Relaxed structures from a DFT study of cubic SrTiO3 (Pm-3m) with Cl on 1.23% of the O sites (6.2×10²⁰ cm⁻³); periodic array of neutral dopants, at the undoped r2SCAN lattice

They can include metastable forms, forms that only their symmetry keeps from distorting, and reference structures, such as a clean host or a free molecule. Many lattices were held, and may come from another functional.

A doped cell (1 Cl, 80 O, 27 Sr and 27 Ti atoms), relaxed in r2SCAN on the undoped crystal's lattice:
135
Lattice="11.72 0 0 0 11.72 0 0 0 11.72" pbc="T T T"
O 2.091 1.953 0.011
O 9.629 1.953 0.011
Sr 0 7.813 0.006
Sr 3.905 7.813 0.011
Sr 7.815 7.813 0.011
O 2.091 0.011 1.953
O 9.629 0.011 1.953
Cl 0 1.953 1.953
Ti 2.255 1.953 1.953
O 4.015 1.953 1.953
Ti 5.86 1.953 1.953
O 7.705 1.953 1.953
Ti 9.465 1.953 1.953
O 2.091 3.896 1.953
O 5.86 3.918 1.953
O 9.629 3.896 1.953
O 0 5.746 1.953
Ti 1.959 5.847 1.953
Ti 9.761 5.847 1.953
O 3.907 5.916 1.953
Ti 5.86 5.872 1.953
O 7.813 5.916 1.953
O 1.88 7.813 1.953
O 5.86 7.813 1.953
O 9.84 7.813 1.953
O 3.907 9.711 1.953
O 7.813 9.711 1.953
Ti 1.959 9.779 1.953
Ti 5.86 9.755 1.953
Ti 9.761 9.779 1.953
O 0 9.881 1.953
O 5.86 11.709 1.953
O 2.091 1.953 3.896
O 5.86 1.953 3.918
O 9.629 1.953 3.896
O 1.945 5.861 3.911
O 5.86 5.864 3.912
O 9.775 5.861 3.911
Sr 0 7.813 3.901
Sr 3.905 7.813 3.896
Sr 7.815 7.813 3.896
O 1.945 9.766 3.911
O 5.86 9.762 3.912
O 9.775 9.766 3.911
Sr 0 4.008 4.008
Sr 3.933 3.954 3.954
Sr 7.787 3.954 3.954
Sr 0 11.618 4.008
Sr 3.933 11.673 3.954
Sr 7.787 11.673 3.954
O 0 1.953 5.746
Ti 1.959 1.953 5.847
Ti 9.761 1.953 5.847
O 3.907 1.953 5.916
Ti 5.86 1.953 5.872
O 7.813 1.953 5.916
O 1.945 3.911 5.861
O 5.86 3.912 5.864
O 9.775 3.911 5.861
O 0 5.872 5.872
Ti 1.961 5.871 5.871
O 3.907 5.859 5.859
Ti 5.86 5.868 5.868
O 7.813 5.859 5.859
Ti 9.759 5.871 5.871
O 1.962 7.813 5.865
O 5.86 7.813 5.866
O 9.758 7.813 5.865
O 0 9.755 5.872
Ti 1.961 9.756 5.871
O 3.907 9.767 5.859
Ti 5.86 9.758 5.868
O 7.813 9.767 5.859
Ti 9.759 9.756 5.871
O 1.945 11.716 5.861
O 5.86 11.715 5.864
O 9.775 11.716 5.861
Sr 0 0.006 7.813
Sr 3.905 0.011 7.813
Sr 7.815 0.011 7.813
O 1.88 1.953 7.813
O 5.86 1.953 7.813
O 9.84 1.953 7.813
Sr 0 3.901 7.813
Sr 3.905 3.896 7.813
Sr 7.815 3.896 7.813
O 1.962 5.865 7.813
O 5.86 5.866 7.813
O 9.758 5.865 7.813
Sr 0 7.813 7.813
Sr 3.913 7.813 7.813
Sr 7.807 7.813 7.813
O 1.962 9.762 7.813
O 5.86 9.761 7.813
O 9.758 9.762 7.813
O 3.907 1.953 9.711
O 7.813 1.953 9.711
Ti 1.959 1.953 9.779
Ti 5.86 1.953 9.755
Ti 9.761 1.953 9.779
O 1.945 3.911 9.766
O 5.86 3.912 9.762
O 9.775 3.911 9.766
O 0 5.872 9.755
Ti 1.961 5.871 9.756
O 3.907 5.859 9.767
Ti 5.86 5.868 9.758
O 7.813 5.859 9.767
Ti 9.759 5.871 9.756
O 1.962 7.813 9.762
O 5.86 7.813 9.761
O 9.758 7.813 9.762
O 0 9.755 9.755
Ti 1.961 9.756 9.756
O 3.907 9.767 9.767
Ti 5.86 9.758 9.758
O 7.813 9.767 9.767
Ti 9.759 9.756 9.756
O 1.945 11.716 9.766
O 5.86 11.715 9.762
O 9.775 11.716 9.766
O 0 1.953 9.881
Sr 0 4.008 11.618
Sr 0 11.618 11.618
O 5.86 1.953 11.709
Sr 3.933 3.954 11.673
Sr 7.787 3.954 11.673
O 1.945 5.861 11.716
O 5.86 5.864 11.715
O 9.775 5.861 11.716
O 1.945 9.766 11.716
O 5.86 9.762 11.715
O 9.775 9.766 11.716
Sr 3.933 11.673 11.673
Sr 7.787 11.673 11.673
